| Crystal | Symmetry | Theory | Formation energy [eV/atom] | lab value |
|---|---|---|---|---|
| B32 CdLi | - | r2SCAN | -0.27 | - |
| AlGeRe | P4/nmm | r2SCAN | -0.21 | - |
| SSb2Te2 | R-3m | r²SCAN+rVV10 | -0.19 | - |
| InSbS4 | P2/m | vdW-DF3-opt2 | -0.30 | - |
| CaSTeZn | R3m | r2SCAN | -1.33 | - |
| rubidium metaphosphate | Pnma | HSE06 | -2.35 | RbPO3 (P21/c): formation enthalpy -1237 kJ/mol (298.15 K, National Bureau of Standards evaluation of decomposition pressures) |
| InV2 | I4/mmm | r²SCAN+rVV10 | -0.04 | - |
| Ba4LaO5 | I4 | r2SCAN | -2.84 | - |
| rock-salt praseodymium bismuthide | - | r²SCAN+rVV10 | -1.22 | formation enthalpy -47.8 kcal/mol (NaCl type) |
| Ir2RuTe6 | C2/m | HSE06 | -0.47 | - |
| CuKSe3Ti | Cmcm | r2SCAN | -1.13 | - |
| CrLaOTe2 | Pnma | r2SCAN | -1.86 | - |
| Ge6Mn6Sc | P6/mmm | r2SCAN | -0.29 | - |
| antifluorite lithium telluride | - | r²SCAN+rVV10 | -1.18 | formation enthalpy -355.64 kJ/mol (298.15 K) |
| AlTc2 | I4/mmm | r2SCAN | -0.46 | - |
| CrGe2Ni9 | P4/mmm | r2SCAN | -0.14 | - |